{"compound": "diamond cubic silicon", "space_group": "Fd-3m, #227", "system": "(111) face, hydrogen-terminated film, 15.8 Å thick", "method": "AM05", "remark": "doubtful: it includes the strain energy of another functional's geometry", "excess energy per unit surface area vs. the bulk and free H2 molecules [J m-2]": 0.135}
{"compound": "CSi3", "space_group": "P3m1, #156", "system": "neutral O interstitial, 36-atom simulation cell, Si-rich chemical potentials", "method": "PBEsol", "remark": "doubtful", "defect formation enthalpy ΔH_f [eV]": -3.0}
{"compound": "Cd3HgSSe3", "space_group": "Pm, #6", "method": "PET-MAD-S 1.6+D3(BJ) (machine-learned potential)", "VRH shear modulus G [GPa]": 13.61, "Hill-averaged Young's modulus [GPa]": 37.61, "maximum zone-centre vibrational frequency of the computational cell [1/cm]": 264.3, "energy relative to the composition-weighted average of Cd3HgSe4 and Cd3HgS4 in their Pm forms [meV atom⁻¹]": -1.357}
{"compound": "AlBrGaP", "system": "2D slab", "method": "rev-vdW-DF2", "calculated E_gap [eV]": 0.5}
{"compound": "CaCo2As2 (calcium cobalt arsenide)", "space_group": "I4/mmm, #139", "system": "(100) face, 6.0 Å slab", "method": "PBE", "magnetic moment per atom [Bohr magnetons per atom]": 0.0}
{"compound": "potassium gold(III) chloride (KAuCl4)", "space_group": "P21/c, #14", "expt.": "a = 8.619, b = 6.35, c = 12.169 Å (178 K, X-ray diffraction, on the paper's own axes)", "method": "PBE", "a [Å]": 9.146, "lattice parameter b [Å]": 6.587, "c [Å]": 12.49, "lattice parameter β (conventional cell) [degrees]": 97.13}
{"compound": "epsilon-iron monosilicide", "system": "(001) face, 4.4 Å slab", "method": "PBEsol", "magnetic moment per atom [Bohr magnetons per atom]": 0.7}
{"compound": "Ga5AlAs6", "space_group": "Pm", "method": "PBEsol", "calculated max. energy gap near E_F [eV]": 0.571, "calculated occupied-unoccupied gap [eV]": 0.571}
{"compound": "Ge2BiSbTe5", "space_group": "Cm", "system": "(010) surface, 12.1 Å film", "method": "HSEsol", "electron affinity [eV]": 4.0}
{"compound": "IrWO5 (iridium tungsten oxide)", "space_group": "Amm2, #38", "method": "optB86b-vdW", "density of states N(E) averaged over approximately E_F ± 0.4 eV [states/eV per atom]": 0.296}
{"compound": "Al2AsIn2P2Sb", "space_group": "Pmm2, #25", "method": "PET-OMat-S (machine-learned potential)", "compression modulus [GPa]": 58}
{"compound": "InBP2", "space_group": "P3m1", "method": "PBEsol", "density of states N(E) averaged over approximately E_F ± 0.2 eV [states/eV per atom]": 0.141}
{"compound": "loellingite iron diarsenide", "system": "(010) face, 17.6 Å slab", "method": "PET-OMat-S+D3(BJ) (machine-learned potential)", "E_surf [J m-2]": 1.8}
{"compound": "NiFe", "space_group": "R-3m", "system": "(10-10) surface, 4.3 Å film", "method": "PBEsol", "magnetic moment per atom [Bohr magnetons per atom]": 1.8}
{"compound": "WTaTe4 (tungsten tantalum telluride)", "space_group": "P-6m2, #187", "system": "Sb incorporated on the W sublattice, substituted fraction x = 1/4", "method": "PBE", "remark": "doubtful: it includes the strain energy of another functional's geometry", "ΔE_sub [eV]": 2.1}
{"compound": "TiMoN (titanium molybdenum nitride)", "space_group": "I-4m2, #119", "system": "(100) face, 6.4 Å slab", "method": "LDA", "work function [eV]": 4.2}
{"compound": "GaIn3Se2Te2", "space_group": "P3m1, #156", "method": "HSE06@PBE", "calculated max. energy gap near E_F [eV]": 0.646, "calculated occupied-unoccupied gap [eV]": 0.646}
{"compound": "KTlTiF6 (potassium thallium titanium fluoride)", "space_group": "P3m1, #156", "method": "SevenNet-0 (machine-learned potential)", "speed of sound (shear waves, polycrystal) [km/s]": 1.342, "Debye temperature Θ_D from the average sound velocity [K]": 175.8}
{"compound": "TaMoC2", "space_group": "P-6m2", "system": "Nb substituting for Ta, 11.1% Nb", "method": "r2SCAN", "a [Å]": 2.974, "c [Å]": 5.691, "⟨d⟩ from the doped site to its 6 NNs [Å]": 2.275, "relative change in volume per atom [%]": 0.071}
{"compound": "AsLiN4NaP", "space_group": "I-4, #82", "method": "HSE06@PBE", "calculated max. energy gap near E_F [eV]": 5.554, "calculated occupied-unoccupied gap [eV]": 5.554}
{"compound": "zinc-blende gallium antimonide", "method": "SevenNet-0+D3(BJ) (machine-learned potential)", "mean atomic volume [Å^3/atom]": 29}
{"compound": "Y2ScAlO6 (yttrium scandium aluminum oxide)", "space_group": "R-3, #148", "system": "neutral Al vacancy, 40-atom supercell", "method": "r2SCAN", "average outward breathing displacement of the defect's nearest neighbours [Å]": 0.149, "largest atomic shift in the host crystal [Å]": 0.547}
{"compound": "Ga3In3Se5Te", "space_group": "Cm, #8", "system": "2D slab, 2-layer", "method": "r2SCAN+D3(BJ)", "calculated minimum direct band gap [eV]": 1.601}
{"compound": "Ge3N8Sn3", "space_group": "C2, #5", "system": "Al incorporated on the Ge sublattice (site 1 of 2), substituted fraction x = 1/6", "method": "r2SCAN", "a [Å]": 10.03, "lattice parameter b [Å]": 7.167, "c [Å]": 7.034, "⟨d⟩ from the doped site to its 4 NNs [Å]": 1.869, "relative change in volume per atom [%]": 0.324}